First-principles data

TaNbRu2 (space group P4/mmm), (110) surface, 10.7 Å film by rVV10 → E_vac − EF 4.8 eV
CdZn2S3 (space group I-4m2), Au substituting for Cd, 1 in 5 by PBE → unit-cell edge length a 3.916 Å, c 17.08 Å, average distance from the dopant site to its 4 nearest neighbors 2.489 Å, volume change per atom -0.883 %
Cu3Se2 (space group P-421m), (100) surface, 6.2 Å film by r2SCAN+D3(BJ) → near-Fermi-level density of states (DOS, window half-width ≈ 0.2 eV) 0.679 states/eV per atom
ordered Sc0.5In0.5N, (100) thin film, about 10 Å thick ({110} on the underlying cubic axes), with Y for the outermost Sc by PBEsol → mean nearest-neighbour (NN) spacing 2.206 Å, separation of the outermost nuclei along the surface normal 8.139 Å, dNN between a substituted site and the rest of the film 2.190 Å
HfZrGa (space group Ima2) by PET-OMAD-S (machine-learned potential) → atomic volume 19 Å³ per atom
SrBi2O6 (space group P-31m), (11-20) surface, 5.6 Å film by PBEsol → calculated minimum vertical band gap 0.956 eV
ordered Ga0.5Al0.5P0.25As0.75 (space group Amm2) by MACE-MPA-0 (machine-learned potential) → atomic volume 23 Å³ per atom
CoAl (space group P63/mmc), (10-10) surface, 9.3 Å film by PBEsol (remark: doubtful: the cells may differ in a second way, such as a distortion that only some of them made, so their differences needn't come from the stated change) → net spin moment 0.2 μ_B/atom
rock-salt SrS, P on the S site, 1 in 27 by LDA (remark: doubtful: it includes the strain energy of another functional's geometry) → substitution energy 4.0 eV
MgTe, (110) film, about 12 Å thick by HSE06@PBE → calculated band gap 1.2 eV
NaBiS2 (100) surface (space group Fdd2), 10.2 Å film by PBE → EA 3.9 eV
RuCoSi2, (100) thin film, about 9 Å thick by LDA (remark: doubtful) → E_vac − EF 4.7 eV
rock-salt CsF (space group Fm-3m), neutral F interstitial, 32-atom cell by PBEsol → total magnetization of the cell 0.996 μB, maximum site-projected spin moment 0.158 μB
Au2Cu (0001) surface (space group P-3m1), 20.1 Å film by LDA → specific surface energy 0.9 J m⁻²
CrP (space group P6_3/mmc) by LDA → ΔHf -0.6 eV/atom [expt.: CrP (Pnma): formation enthalpy = -124.2 kJ/mol (298.15 K, chemical vapour transport equilibria)]
MgTaNbO6 (space group P-42_1m) by r2SCAN → calculated largest Eg near the Fermi energy 2.844 eV, calculated energy gap between occupied and unoccupied states 2.844 eV